Calculated properties

Compound & Symmetry & System & Theory & Remark & Result & lab value \\
\hline
hexagonal Ta-Cu compound TaCu₅ & P6̄2m & +1% uniaxial strain along [0001] & ADP (force field) & doubtful: it relaxed to a cell whose proportions differ from the given one's by over 8% & energy relative to the unstrained structure 0.565 meV atom⁻¹; applied uniaxial stress (σ > 0 for tension) 1.193 GPa & - \\
NbSeSH & R3m & -1.5% uniaxial strain along [11-20] & HSE06+D3 & doubtful & electron effective mass 0.62 m0 & - \\
Mg2Pd6B & Fm-3m & - & SevenNet-l3i5 (machine-learned potential) & - & volume 15.0 Å3/atom & - \\
C6H16ClIN2Zn & C2/c & at 2 GPa & r²SCAN+D3(BJ) & - & volume 9.3 Å3/atom & C6H16ClIN2Zn (C2/c) at ambient pressure: volume 10.90 Å³/atom (100 K, diffraction) \\
monoclinic C₁₀H₂I₂O₂S₂ & P2₁/c & at 1.5 GPa & r²SCAN+D4 & - & electron effective mass 2.27 m0 & - \\
hexagonal NbW₄CrN₆ (niobium tungsten chromium nitride) & P6̄m2 & spins ferromagnetic & SCAN & - & magnetic moment 0.00 μB/atom & - \\
triclinic C₁₆H₂₂Br₆F₂As₂Sn & P1̄ & - & r²SCAN+D3(BJ) & without LO-TO splitting & highest optical phonon frequency at Γ 3207 cm^-1 & - \\
tetragonal ordered YAs₀.₅P₀.₅ & P4/mmm & - & SevenNet-0 (machine-learned potential) & - & volume 24.0 Å3/atom & - \\
cubic F₂O & Fm3̄m & - & RPA@r²SCAN & - & ΔEf 1.45 eV atom⁻¹ & - \\
tetragonal Ta-Pd compound Ta₂Pd & I4/mcm & - & PET-OMat-S (machine-learned potential) & - & arithmetic mean of the Voigt and Reuss shear moduli 68.03 GPa; aggregate Young's modulus Y (VRH) 183.6 GPa; elastic stiffness constant C11 301.4 GPa; elastic stiffness constant C12 176.9 GPa; elastic stiffness constant C13 126.0 GPa; elastic stiffness constant C33 371.6 GPa & - \\
cubic CdO (cadmium oxide) & Fm3̄m & - & optB88-vdW & - & volume 13.5 Å3/atom & volume 12.95 Å³/atom (diffraction) \\
tetragonal BiLu₂P & P4/nmm & - & SOGGA11 & - & near-Fermi-level density of states (DOS, window half-width ≈ 0.2 eV) 0.141 states/eV per atom & - \\
trigonal ordered Ta₀.₂₅Nb₁.₇₅N & P3m1 & - & mBEEF & doubtful: it includes the strain energy of another functional's geometry & ΔEf -0.81 eV atom⁻¹ & - \\
monoclinic Ti-V-Pd compound TiVPd₁₀ & C2/m & - & BEEF-vdW & - & magnetic moment 0.10 μB/atom & - \\
trigonal S₅Te₃V₃Zr & P3m1 & - & r²SCAN+D3(BJ) & - & near-Fermi-level density of states (DOS, window half-width ≈ 0.4 eV) 0.408 states/eV per atom; spin polarization around the Fermi energy 26.08 %; largest local magnetic moment (spin contribution) 1.258 Bohr magnetons & - \\
monoclinic W₅Te₈ (tungsten telluride) & C2/m & -1.5% uniaxial strain along [001] & DFT (r2SCAN) & - & near-Fermi-level density of states (DOS, window half-width ≈ 0.4 eV) 0.503 states/eV per atom; energy relative to the unstrained structure 2.100 meV atom⁻¹; applied uniaxial stress (σ > 0 for tension) -1.906 GPa & - \\
monoclinic SrCd₂YTe₄ (strontium cadmium yttrium telluride) & P2/m & - & DFT (PBEsol) & - & bulk modulus B 41 GPa & - \\
orthorhombic ordered Nb₂MoSi₁.₅Ge₀.₅ & Amm2 & - & vdW-DF3-opt2 & - & near-Fermi-level density of states (DOS, window half-width ≈ 0.4 eV) 0.649 states/eV per atom & - \\
brookite O₂Ti & Pbca & +6.75% shear strain between [010] and [001] & DFT (r2SCAN) & - & average nearest-neighbour interatomic distance 1.878 Å; d_min(O–first shell) 1.861 Å; longest O bond length in the first coordination shell 2.164 Å & - \\
tetragonal CdSnZn₂Te₄ (cadmium tin zinc telluride) & I4̄ & +0.75% biaxial strain in the (001) plane & hybrid DFT (HSE06) & - & strain along the (001) plane normal -1.118 % & - \\
monoclinic SnGe₅ (tin germanide) & P2₁/m & +1% biaxial strain in the (001) plane & DFT (r2SCAN) & - & near-Fermi-level density of states (DOS, window half-width ≈ 0.4 eV) 0.051 states/eV per atom; energy relative to the unstrained structure 1.836 meV atom⁻¹; half-trace of the in-plane stress tensor (compression negative) 1.358 GPa & - \\
monoclinic ordered In₀.₇₅Al₀.₂₅P & Cm & - & DFT (r2SCAN) & - & average distance from the P site to its 4 nearest neighbors 2.510 Å & - \\
tetragonal Sr₃Pb₅O₈ (strontium lead oxide) & I4mm & - & hybrid DFT (HSE06) & - & electron effective mass 0.82 m0 & - \\
rhombohedral Mg-Rh-Al compound Mg₂RhAl₃ & R3̄m & - & PBEsol+DMFT & - & max. long-lived d moment (PM state) 0.027 Bohr magnetons; largest instantaneous d-shell moment m_inst 1.049 Bohr magnetons; mass enhancement m*/m 1.021 & - \\
monoclinic BeHgS₃SeZn₂ & Cm & - & r²SCAN+rVV10 & - & electron effective mass 0.18 m0 & - \\
trigonal NaRhS₂ (sodium rhodium sulfide) & P3̄m1 & - & DFT (PBEsol) & - & directional harmonic mean hole mass ⟨1/mh*⟩⁻¹ 1.286 m0; arithmetic mean of the Voigt and Reuss shear moduli 37.21 GPa; aggregate Young's modulus Y (VRH) 95.51 GPa; elastic stiffness constant C11 153.7 GPa; elastic stiffness constant C12 57.13 GPa & - \\
rhombohedral Rb₂KAg₃Sb₂ (rubidium potassium silver antimonide) & R3̄m & - & MACE-MPA-0 (machine-learned potential) & - & volume 34.7 Å3/atom & - \\
orthorhombic ClGeH₃ & Cmc2₁ & on the lattice of SiH3Cl & DD-RSH-CAM & - & computed Eg^dir 8.448 eV & - \\
rhombohedral W-Co-Al compound W₂CoAl₃ & R3̄m & - & EAM (force field) & doubtful: it relaxed to a cell whose proportions differ from the given one's by over 8%; without LO-TO splitting & highest optical phonon frequency at Γ 469 cm^-1 & - \\
cubic Xe & Fm3̄m & - & HSE06+D3 & - & bulk modulus B 2 GPa & Xe (fcc, Fm-3m): bulk modulus 3.64 GPa (low temperature) \\
cubic SnTe & - & -1.6% uniaxial strain along [001] & OFR2 & - & computed energy gap 0.00 eV & unstrained SnTe (rock-salt, Fm-3m): band gap 0.3 eV (0 K, direct) \\
Ni9ZnBi2 & P4/mmm & - & DFT (r2SCAN) & - & transverse acoustic velocity vT in polycrystalline form 2.467 km s⁻¹; Debye characteristic temperature from elastic data 352.5 K & - \\